Computed values

formula, space group, case, measured, theory, remark, result
rock-salt cadmium selenide, -, "Bi on the Cd site (Bi(Cd)), 1-in-16 replacement", -, HSE06, doubtful, substitution energy 0.5 eV
Co2P2O7, C2/m, -, -, LDA+U, -, maximum local spin moment 2.659 Bohr magnetons
Ni2CuIn2, P-3m1, "(10-10) surface, 14.3 Å film", -, HSE06, -, electronic density of states near the Fermi level (within about 0.2 eV) 0.388 states/eV per atom
CaRuC, P4/nmm, -, -, HSE06, doubtful, C11 199.5 GPa; C12 78.46 GPa; VRH Poisson's ratio 0.227
trigonal ordered Cd0.25Zn0.75Se0.75Te0.25, "P3m1, No. 156", -, -, HISS, -, calculated smallest direct gap 1.040 eV; hole eff. mass (directional harmonic avg.) 0.341 m₀
(100)-oriented orthorhombic ordered Cd0.2Zn0.8S surface, "Imm2, No. 44", film 7.7 angstroms in thickness, "Cd0.2Zn0.8S (alloy, F-43m): band gap 3.25 eV (film, 190 nm, optical absorption)", HSE06, -, calculated smallest direct gap 3.336 eV
rhombohedral F6 Hg1 Ni1, "R-3, No. 148", "Cd on the Hg site (Cd(Hg)), 1-in-4 replacement", -, HSE06, -, calculated largest eigenvalue gap in the neighborhood of the Fermi level 3.164 eV; calculated gap between the highest occupied and lowest unoccupied levels 3.164 eV
triclinic As3 S2 Sb1 Sc6, "P-1, No. 2", "W on the Sc site (W(Sc)) (next to 3 As, 2 S and 1 Sb), 1-in-18 replacement", -, r2SCAN, -, substitution energy 4.9 eV
rhombohedral KNbO3, R3m, "neutral O interstitial, 35-atom cell", -, r2SCAN, -, displacement d_max of the most displaced host atom 0.671 angstrom
monoclinic Ag1 Au1 O4 Pd2, "P2/m, No. 10", "neutral O vacancy (V(O)) (4-fold site), 24 atoms/cell", -, r2SCAN, -, mean outward NN displacement Δr around the defect -0.196 angstrom; displacement d_max of the most displaced host atom 0.447 angstrom
Ga5Al3P5As3, P1, "neutral Ga vacancy (site 1 of 5), 32-atom cell", -, PBEsol, "doubtful: the moment doesn't fit the electron count, so bands are partly filled on this k-mesh", net spin magnetization integrated over the cell 0.556 Bohr magnetons; maximum local spin moment 0.093 Bohr magnetons
monoclinic As3 La4 Se1, "P2/c, No. 13", "neutral As on the Se site (As(Se)), 32 atoms/cell", -, r2SCAN, -, mean outward NN displacement Δr around the defect -0.044 angstrom; displacement d_max of the most displaced host atom 0.051 angstrom
cubic Al1 Ni2 Sc1, "Fm-3m, No. 225", "Co on the Ni site (Co(Ni)), 1-in-16 replacement", -, r2SCAN, -, substitution energy 0.5 eV
La3Al2Sn2, Immm, "(100) surface, 11.0 Å film", -, HSE06, -, calculated electronic band gap 0.0 eV
(11-20)-oriented rhombohedral Co2 Y1 Zn1 surface, "R3m, No. 160", film 6.0 angstroms in thickness, -, HISS, -, electronic density of states near the Fermi level (within about 0.2 eV) 0.439 states/eV per atom; electron spin polarization in an energy window around E_F -0.52 %; maximum local spin moment 1.973 Bohr magnetons
orthorhombic copper metasilicate, "Pmma, No. 51", -, "CuSiO3 (dehydrated dioptase, R-3): band gap 3.52 eV (powder, 300 K, UV-VIS reflectance)", LDA, not the ground state, calculated largest eigenvalue gap in the neighborhood of the Fermi level 1.653 eV; calculated gap between the highest occupied and lowest unoccupied levels 0.021 eV